DFT results

GaS, 2D form by revPBE+D3(BJ) -> calculated smallest direct gap 2.805 eV
cubic SrZrO3 by rigid-ion Morse (force field) -> volume 14.4 Å³ per atom; vs experiment: SrZrO3 (Pnma): volume 13.79 Å³/atom (diffraction)
orthorhombic RhNiCu (space group Imm2, no. 44) by PET-OMat-S (machine-learned potential) -> formation energy 0.08 eV per atom
monoclinic Cd2ZnHgSe2Te2 (space group Pm, no. 6), superlattice period 1 + 1 by mBJ -> electron effective mass 0.12 electron masses
WS2, 2D form, parallel bilayer, S-on-S stacking by r²SCAN -> calculated smallest direct gap 2.035 eV
monoclinic K2CdPbPSb (space group Pm, no. 6), superlattice period 1 + 1 by PET-OMAD-S (machine-learned potential) -> bulk modulus 20 GPa
Pd2GeSi (space group Pmn21) by SCAN (remark: doubtful: it includes the strain energy of another functional's geometry) -> formation energy -0.55 eV per atom
AgAu (space group P4/nmm), 2 + 2 superlattice by PBEsol -> resistivity times mean free path, ρλ (along c) 9.646 10⁻¹⁶ Ω m²
tetragonal LaCo2Ge2 (space group I4/mmm, no. 139) by r²SCAN -> density of states within about 0.4 eV of the Fermi level 0.742 states/eV per atom
C15 SrPt2 by vdW-DF2 (remark: doubtful: it includes the strain energy of another functional's geometry) -> formation energy -0.99 eV per atom
hexagonal Ni2SnBi (space group P-6m2, no. 187), superlattice period 1 + 1 by r²SCAN -> volume 18.0 Å³ per atom
monoclinic ordered GeS0.5Se0.5 (space group Cm, no. 8) by PBEsol -> volume 20.5 Å³ per atom
Ta4Nb2C3N3 (space group P-62m), 2 + 2 superlattice by r²SCAN+rVV10 -> density of states within about 0.4 eV of the Fermi level 0.465 states/eV per atom
tetragonal MoWGe2Si2 (space group P4mm, no. 99), superlattice period 1 + 1 by SevenNet-l3i5 (machine-learned potential) -> bulk modulus 212 GPa
trigonal GeSSe (space group P3m1, no. 156) by LDA -> formation energy -0.31 eV per atom
Bi2SeTe2, 2D form by LDA -> ionization energy 5.54 eV
tetragonal Sn2GeSiO8 (space group I-4, no. 82) by RPBE -> electron effective mass 0.22 electron masses
Ti2SiPb (space group Pmmm) by PBE (remark: doubtful: the cell's symmetry or starting geometry may have kept it from a lower structure) -> volume 18.3 Å³ per atom
ordered In0.5Ga0.5S, 2D form by HSE06 (remark: doubtful) -> ionization energy 6.80 eV
rhombohedral ordered Sn0.5Si0.5 (space group R-3m, no. 166) by r²SCAN -> density of states within about 0.4 eV of the Fermi level 0.182 states/eV per atom
orthorhombic MnP (space group Pnma, no. 62) by PBEsol -> density of states within about 0.4 eV of the Fermi level 0.710 states/eV per atom, spin polarisation near the Fermi level -16.96 %, largest spin moment on one atom 1.334 μB; vs experiment: ordered moment 1.3 μB (for Mn)
InGa2AlAs2P2 (space group Pm), 1 + 1 superlattice by PBEsol -> hole mass (harmonic mean over directions) 0.149 m_e
orthorhombic Sc2ZrAs2S2 (space group Pmmm, no. 47) by r²SCAN -> calculated band gap 0.00 eV
GeSe2, 2D form, 2L, θ = 180°, Se atop Se by LDA -> work function 5.80 eV